When CoNiCu in #156 is calculated with LDA, the magnetization M is 0.7 μB per atom.

We ran PBEsol on PbTiO3 in P4mm (+3.6% biaxial strain in the (001) plane, other dimensions held) and found that its ΔE vs. the undeformed cell is 30.34 meV/atom and its mean in-plane stress (negative in compression) is 10.09 GPa.

We ran EAM (force field) on bcc Fe in Im-3m (started as bcc) and found that its average volume per atom is 12 A^3/atom. In the lab, it shows a volume of 11.64 Å³/atom (10 K, diffraction).

We ran PBE on NaLiTaO₂ in #8 and found that its volumetric mass density is 6.279 g/cm3, its average nearest-neighbor distance is 2.128 Å, its lattice parameter a is 5.053 Å, its b lattice parameter is 2.924 Å, its unit-cell parameter c is 8.695 Å and its β (conventional cell) is 90.12 deg.

When CaOsSe₃ in #140 is calculated with MACE-MPA-0 (machine-learned potential), the lowest ω_opt(Γ) (< 0 if imaginary) is -59.81 cm^-1.

When WCu in #166 is calculated with PBEsol, the average volume per atom is 14 A^3/atom.

When HfNi₂Si₂ in #139 (biaxially strained by +1.6% in the (001) plane) is calculated with PBEsol, the computed electronic band gap is 0.0 eV.

When YSc₄InN₆ in #12 (biaxially strained by +0.8% in the (001) plane) is calculated with PBEsol, the computed electronic band gap is 0.7 eV.

We ran HSE06@PBE on W₂MoO₉ in #65 and found that its computed electronic band gap is 1.9 eV.

When La₂TiMnS₆ in #225 is calculated with PBEsol, the lattice parameter a is 9.191 Å, the volumetric mass density is 4.902 g/cm3 and the average nearest-neighbor distance is 2.466 Å.

We ran PBEsol on MnFeCo₃Ni₃ in #166 (biaxially strained by +1.5% in the (0001) plane) and found that its average volume per atom is 11 A^3/atom.

When TiSO₅ in #62 is calculated with PBEsol0, the computed lowest direct bandgap is 4.407 eV.

When silver perrhenate in #88 is calculated with PBE, the bulk modulus is 29 GPa. When AgReO4 (I41/a) is measured, the bulk modulus is 31 GPa.

When Li4TaCo3O8 in R-3m (-3% uniaxial strain along [0001]) is calculated with PBEsol (remark: doubtful), the magnetization M is 0.6 μB per atom.

When Ca₂FeI₆ in #225 (in the unit cell of Sr₂FeI₆) is calculated with LDA, the average nearest-neighbor distance is 2.782 Å and the avg. NN distance at the Ca site (12 neighbors) is 3.683 Å.

When MgAg2SiS4 in I-4 is calculated with MACE-MPA-0 (machine-learned potential), the average volume per atom is 22 A^3/atom.

We ran PBEsol on ordered TiMo₀.₅W₀.₅Fe₄ in #156 (remark: doubtful) and found that its magnetization M is 0.2 μB per atom.

We ran rigid-ion Morse (force field) on MgCoO₂ in #26 (-2.25% biaxial strain in (001), no Poisson relaxation) and found that its ΔE vs. the undeformed cell is 11.32 meV/atom and its mean in-plane stress (negative in compression) is -7.045 GPa.

We ran LDA on Rb3TaO8 in I-42m (+2.4% uniaxial strain along [100], other dimensions held) and found that its computed lowest direct bandgap is 3.547 eV.

We ran HSE03 on BaSrFeBiO₆ in #216 (remark: not the ground state) and found that its maximum site-projected spin moment is 3.121 μ_B.

When a sheet of Ge2SeTe (+1.5% biaxial strain in its plane) is calculated with LDA, the E_vac − E_VBM is 4.5 eV.

We ran PET-OMat-S (machine-learned potential) on ZrSi2O6 in C222 (-2% uniaxial strain along [010]) and found that its ΔE vs. the undeformed cell is 1.482 meV/atom and its longitudinal stress in uniaxial tension (+) or compression (−) is -1.317 GPa.

We ran revPBE on Mo₅Cr₂ in #69 (biaxially strained by +1% in the (001) plane) and found that its mean density of states in a window of roughly ±0.2 eV centred on EF is 0.746 states/eV per atom.

When Ru₂NiAl₃ in #65 is calculated with PBE (remark: doubtful: the average over energy may be far from the value at the Fermi level itself, and can even change the other way), the mean density of states in a window of roughly ±0.2 eV centred on EF is 0.251 states/eV per atom.

We ran r2SCAN on Y2ScAlN4 in R3m and found that its harmonic mean of the directional hole effective masses is 0.425 mₑ.

When NbSiC₂ in #115 is calculated with RPBE, the mean density of states in a window of roughly ±0.2 eV centred on EF is 0.674 states/eV per atom and the average band velocity magnitude at EF is 3.344 10⁵ m/s.

We ran PBEsol on SnSi2Ge3 in C222 (remark: doubtful: the gap is so narrow that the bands may be inverted) and found that its average electron effective mass is 0.14 mₑ.

We ran rev-vdW-DF2 on FeNbTe₄ in #6 (biaxially strained by +1.5% in the (001) plane) and found that its lattice parameter a is 6.326 Å, its b lattice parameter is 3.693 Å, its unit-cell parameter c is 12.77 Å, its volumetric mass density is 7.339 g/cm3, its average nearest-neighbor distance is 2.659 Å and its d_min(Fe–first shell) is 2.479 Å.

We ran MACE-MPA-0 (machine-learned potential) on AuO2 in Fd-3m and found that its GH is 31.13 GPa, its E_VRH is 84.51 GPa, its elastic stiffness c11 is 122.7 GPa, its elastic stiffness c12 is 86.94 GPa, its elastic stiffness c44 is 45.08 GPa and its Poisson's ratio (Hill) is 0.357.

We ran optB88-vdW on bcc rubidium and found that its mean density of states in a window of roughly ±0.2 eV centred on EF is 0.886 states/eV per atom and its average band velocity magnitude at EF is 7.294 10⁵ m/s.

We ran MACE-MPA-0 (machine-learned potential) on magnesium germanium nitride in #156 (biaxially strained by +1% in the (0001) plane) and found that its ΔE vs. the undeformed cell is 2.097 meV/atom and its mean in-plane stress (negative in compression) is 2.639 GPa.

We ran r²SCAN+rVV10 on Li₂VBiO₆ in #146 (in the unit cell of Li₂NbBiO₆) and found that its computed lowest direct bandgap is 1.605 eV.